{"compound": "BaLaNiO4", "space_group": "Cmcm, #63", "method": "PBE+U", "cell parameter a [Å]": 5.544, "cell length b [Å]": 12.81, "lattice constant c [Å]": 5.592}
{"compound": "CsNbF6", "space_group": "R-3", "method": "GW (G0W0@PBE)", "calculated bandgap energy [eV]": 9.6}
{"compound": "NbC", "space_group": "P6_3/mmc, #194", "method": "DFT-PBE", "density of states within about 0.2 eV of the Fermi energy [states/eV per atom]": 0.222}
{"compound": "Li2SbNbO6", "space_group": "R-3", "system": "+2% uniaxial strain along [11-20]", "method": "DFT-PBE", "hole conductivity effective mass (directional harmonic mean) [m₀]": 2.349}
{"compound": "Li2SnN2", "space_group": "P-3m1, #164", "system": "+2.25% shear strain between [0001] and [1-100]", "method": "DFT-PBEsol", "lowest optical phonon frequency at Γ (imaginary shown as negative) [1/cm]": 247.8}
{"compound": "Sc3In2N5", "space_group": "I4/mmm, #139", "method": "DFT-r2SCAN", "E_form [eV/atom]": -1.2}
{"compound": "Hf2CTe2", "space_group": "I4/mmm, #139", "method": "DFT-r2SCAN", "remark": "doubtful", "density of states within about 0.2 eV of the Fermi energy [states/eV per atom]": 0.138}
{"compound": "GaN", "system": "+0.8% biaxial strain in the (10-10) plane", "expt.": "unstrained GaN (P63mc): volume 11.52 Å³/atom (diffraction)", "method": "DFT-PBE", "cell volume per atom [Å³/atom]": 12}
{"compound": "Mn2PBr", "space_group": "R3m, #160", "system": "at 6 GPa", "method": "DFT-r2SCAN", "total magnetic moment per atom [μB/atom]": 0.4}
{"compound": "Zn2SSe", "space_group": "P-4m2", "system": "-1.5% biaxial strain in the (110) plane", "method": "GLLB-SC", "hole conductivity effective mass (directional harmonic mean) [m₀]": 0.409}
{"compound": "Ni6GaAl", "space_group": "P4/mmm, #123", "method": "DFT-PBE", "total magnetic moment per atom [μB/atom]": 0.2}
{"compound": "Ti2SiCN2", "space_group": "P3m1, #156", "method": "PET-OMat-S (machine-learned potential)", "second-order elastic constant C11 [GPa]": 87.42, "second-order elastic constant C12 [GPa]": 535.1, "second-order elastic constant C13 [GPa]": 115.9, "second-order elastic constant C33 [GPa]": 534.0, "second-order elastic constant C44 [GPa]": -248.2}